DFT results

[rVV10] GeBi₂Te₄ (R3m, no. 160) (remark: without LO-TO splitting): ω_max(Γ) = 160 cm⁻¹; vs lab value: GeBi2Te4 (R-3m): highest zone-centre phonon = 152 cm⁻¹ (single crystal, 300 K, Raman scattering)
[PBEsol] Hf₂TiS₆ (C2/m, no. 12), neutral Hf vacancy, supercell size: 27 atoms (remark: doubtful: the moment doesn't fit the electron count, so bands are partly filled on this k-mesh): net spin magnetisation per cell = 0.683 μB, maximum local spin moment = 0.280 μB
[PBEsol] kesterite-type copper zinc silicon selenide, Ga incorporated on the Si sublattice, 1 out of 4: calculated maximum bandgap in the neighbourhood of the Fermi energy = 0.625 eV, calculated energy gap between occupied and unoccupied states = 0.000 eV; vs lab value: undoped Cu2ZnSiSe4 (orthorhombic, wurtzite-derived, Pmn21): band gap = 2.2 eV
[PBE] HfSeTe (P3m1), sheet, 1 layer: E_vac − EF = 4.8 eV
[AM05] CrNbO₄ (chromium niobate) (I-4m2, no. 119) (remark: doubtful: it includes the strain energy of another functional's geometry): E_form = -2.3 eV atom⁻¹
[PBE] BC₂N (P222₁, no. 17), neutral C vacancy (next to 2 C and 2 N), referenced to the elemental phases, 64 atoms per supercell, biaxial ε∥ = -0.8% in (010) (remark: doubtful: it includes the strain energy of another functional's geometry): defect formation enthalpy ΔHf = 4.6 eV
[PBE] Pb₃Se₂Te(010) slab (P2₁/m, no. 11), slab thickness = 8.8 Å: ionisation energy = 4.7 eV
[PBE] tetragonal strontium stannate (I4/mcm, no. 140): average volume per atom = 14 Å3/atom; vs lab value: SrSnO3 (Pnma): volume = 13.07 Å³/atom (diffraction)
[PBE] hcp copper(0001) slab, slab thickness = 14.9 Å: E_vac − EF = 4.8 eV; vs lab value: Cu (Fm-3m): work function = 4.47 eV
[PBE0@PBE] HfZrO4 (P21/m), (010) surface, 3.6 Å film: E_vac − E_CBM = 1.5 eV
[SevenNet-l3i5 (machine-learned potential)] Nb2W2Mo (C2/m), (100) surface, 6.5 Å film: surface energy per unit area = 2.8 J/m²
[PBE] ordered Ge₀.₆₂₅Si₀.₃₇₅ (P1, no. 1), neutral Ge-on-Si antisite defect (site 2 of 3), in the silicon-rich limit, using a cell of 32 atoms (remark: doubtful: it includes the strain energy of another functional's geometry): defect formation enthalpy ΔHf = 0.0 eV
[PBE+D3(BJ)] NbWS₄ (Pm, no. 6): average volume per atom = 18 Å3/atom
[PBEsol] θ-tantalum nitride(11-20) slab (P-6m2, no. 187), slab thickness = 7.3 Å: E_vac − EF = 4.5 eV; vs lab value: TaN (phase not stated): work function = 4.3 eV (film, approximate, gate metal)
[PBE+D3(BJ)] chalcopyrite silver indium sulfide (I-42d, no. 122), Zn incorporated on the Ag sublattice, 1 out of 8 (remark: doubtful: it includes the strain energy of another functional's geometry): substitution energy E_sub = -0.2 eV
[PET-OMat-S (machine-learned potential)] TeSe3 (Cmmm): alloy formation energy referenced to the Cmmm phases of tellurium and selenium = -31.86 meV per atom
[PW91] ordered Ba₀.₅Ca₀.₅F₂(11-20) slab (R-3m, no. 166), slab thickness = 8.3 Å: E_vac − E_CBM = 1.0 eV
[SevenNet-l3i5 (machine-learned potential)] In2Ga2SbP3 (R3m) (remark: doubtful: the cell is unstable against strain in DFT): arithmetic mean of the Voigt and Reuss shear moduli = 31.14 GPa, Hill-averaged Young's modulus = 78.83 GPa, C11 = 100.5 GPa, C12 = 34.64 GPa, C13 = 30.74 GPa, C33 = 112.0 GPa
[SCAN] TaV (Cmmm) (remark: doubtful: it includes the strain energy of another functional's geometry): E_form = 0.1 eV atom⁻¹
[SCAN] TlGaSSe, neutral Tl-on-Ga antisite defect in a sheet, vs. pure elements, 36 atoms/cell (remark: doubtful: it includes the strain energy of another functional's geometry): defect formation enthalpy ΔHf = 0.1 eV
[TPSS] PdNi (R-3m, no. 166): DOS near EF (about ±0.4 eV) = 1.314 states/eV per atom, spin polarisation near the Fermi level = -63.03 %, maximum local spin moment = 0.813 μB
[GLLB-SC] SnZnS₂ (R3m, no. 160), free-standing 2D crystal, 1L: conduction-band effective mass = 0.61 m0
[RPBE] TaWMo(110) slab (Fmm2, no. 42), slab thickness = 6.6 Å (remark: doubtful: it includes the strain energy of another functional's geometry): surface energy per unit area = 3.3 J/m²
[spline MEAM (force field)] Mo (molybdenum), (110) facet, slab thickness = 19.8 Å: surface energy per unit area = 2.6 J/m²; vs lab value: Mo (bcc, Im-3m): mean surface energy = 2.2 J/m²